Be<sub>2</sub>SnGeSb<sub>4</sub> (I-4, No. 82) by r2SCAN (remark: doubtful: the gap is so narrow that the bands may be inverted) → hole mass (harmonic mean over directions) 0.134 m_e
ordered Al<sub>0.75</sub>Ga<sub>0.25</sub>O (C2, No. 5), biaxially strained by +2% in the (001) plane by HSE12 → calculated band gap 3.63 eV
Nb7Pt (R-3m) by SevenNet-l3i5 (machine-learned potential) → formation energy -0.13 eV/atom
cubic perovskite potassium trifluoronickelate by WC → largest spin moment on one atom 1.556 μB [observed: ordered moment = 2.2 μB (perovskite, for Ni)]
CoAuAgIn (I-4m2, No. 119) by PBEsol → density of states within about 0.4 eV of the Fermi level 0.789 states/eV per atom, largest spin moment on one atom 1.231 μB
ordered In<sub>0.875</sub>Al<sub>0.125</sub>As (Amm2, No. 38), cell parameters taken from In<sub>7</sub>AlSb<sub>8</sub> by r2SCAN → mean distance to the nearest neighbour 2.770 Å, mean distance from the As site to its 4 nearest neighbours 2.817 Å
CePtPO (P4/nmm, No. 129), at p = 8 GPa by PBEsol → volume 14.8 Å³/atom
PbTa2O6 (Pmma) by PBEsol → calculated band gap 2.39 eV
Ba2ScFeO6 (P4/mmm), P4/mmm order with 67% unlike pairs by PBEsol → volume 12.7 Å³/atom
MgCd2HgS4 (I-42m) by r2SCAN → median energy of the optical transitions 6.095 eV
ordered Si<sub>0.5</sub>Ge<sub>0.1</sub>Sn<sub>0.4</sub> (R3m, No. 160), biaxially strained by -0.5% in the (10-10) plane by GFN1-xTB (tight binding) → volume 26.3 Å³/atom
Cr<sub>4</sub>AuGeC<sub>2</sub> (P-6m2, No. 187) by r2SCAN (remark: without LO-TO splitting) → highest zone-center phonon 680 cm-1
Mn<sub>5</sub>S<sub>6</sub> (P-31c, No. 163) by r2SCAN (remark: not the ground state) → formation energy -0.97 eV/atom
TiBi<sub>2</sub>FeO<sub>6</sub> (R-3, No. 148), biaxially strained by +1.5% in the (0001) plane by r2SCAN → largest spin moment on one atom 3.665 μB, energy relative to the unstrained cell 4.797 meV/atom, mean in-plane stress, positive in tension 4.380 GPa
TiPtNiCd (I-4m2, No. 119) by SevenNet-0 (machine-learned potential) (remark: doubtful: it relaxed to a cell whose proportions differ from the given one's by over 8%) → formation energy -0.46 eV/atom
Hf3AlAs (Cmcm) by PBEsol → density of states within about 0.2 eV of the Fermi level 0.632 states/eV per atom, shear modulus (Hill average) 45.37 GPa, Young's modulus (Hill average) 120.6 GPa, Poisson's ratio (Hill average) 0.329, longitudinal speed of sound in a polycrystal 4.143 km/s, transverse speed of sound in a polycrystal 2.092 km/s
C<sub>4</sub>H<sub>5</sub>N<sub>3</sub>Se<sub>5</sub> (P-1, No. 2) by r²SCAN+D3(BJ) → calculated band gap 1.27 eV
Ta<sub>2</sub>PdS<sub>6</sub> (C2/m, No. 12) by r2SCAN → density of states within about 0.2 eV of the Fermi level 0.090 states/eV per atom
Co<sub>4</sub>PtPd<sub>2</sub>Ni<sub>3</sub> (P4mm, No. 99), at p = 5 GPa by EAM (force field) → volume 11.9 Å³/atom
epsilon-tantalum(III) nitride (P-62m, No. 189), +3% uniaxial strain parallel to [1-100] by r2SCAN → energy relative to the unstrained cell 13.81 meV/atom, uniaxial stress, positive in tension 12.99 GPa
magnesium metagermanate ilmenite, -0.5% uniaxial strain parallel to [1-100] by HSE06 → lattice constant a 4.920 Å, lattice constant c 13.75 Å, density 4.992 g/cm³, mean distance to the nearest neighbour 1.888 Å, shortest distance from O to its first shell of neighbours 1.855 Å, longest distance from O to its first shell of neighbours 2.179 Å [observed: unstrained MgGeO3 (R-3): a = 4.937, c = 13.741 Å (298 K, X-ray powder diffraction); unstrained MgGeO3 (ilmenite, R-3): density = 4.97 g/cm³]
TiTa<sub>4</sub>Cr<sub>5</sub> (P4/mmm, No. 123) by r²SCAN-L → volume 14.6 Å³/atom
Ba<sub>2</sub>SrAl<sub>2</sub>As<sub>4</sub> (C2/m, No. 12) by N12 → volume 27.2 Å³/atom
ordered Sn<sub>0.125</sub>Ge<sub>0.875</sub> (P-4m2, No. 115) by AM05 (remark: doubtful: it includes the strain energy of another functional's geometry) → formation energy 0.03 eV/atom
nitronium nitrate (nitrogen(V) oxide) by AM05 → calculated band gap 1.00 eV
Mo3Te2S2 (C2/m) by MACE-MPA-0 (machine-learned potential) → bulk modulus 85 GPa
Ti<sub>8</sub>MgPdZn<sub>2</sub> (I4/mmm, No. 139) by r2SCAN → volume 16.6 Å³/atom
EuCu<sub>2</sub>Al<sub>3</sub> (P6/mmm, No. 191) by r2SCAN (remark: doubtful) → density of states within about 0.2 eV of the Fermi level 0.905 states/eV per atom
Ag2AuSn4 (R-3m), at 2.5 GPa by r2SCAN → volume 23.3 Å³/atom
MnAl (manganese aluminum) (P4/mmm, No. 123), +3% uniaxial strain parallel to [110] by WC → calculated band gap 0.00 eV
In<sub>3</sub>Ga<sub>4</sub>P<sub>6</sub>As (R3m, No. 160), biaxially strained by +2% in the (0001) plane by r2SCAN → hole mass (harmonic mean over directions) 0.365 m_e, energy relative to the unstrained cell 9.699 meV/atom, mean in-plane stress, positive in tension 3.204 GPa
V3Se4 (P-1), -0.75% uniaxial strain along [001] by PBEsol → lattice constant a 3.324 Å, lattice constant b 6.022 Å, lattice constant c 6.762 Å, density 6.556 g/cm³, mean distance to the nearest neighbour 2.453 Å, shortest distance from V to its first shell of neighbours 2.409 Å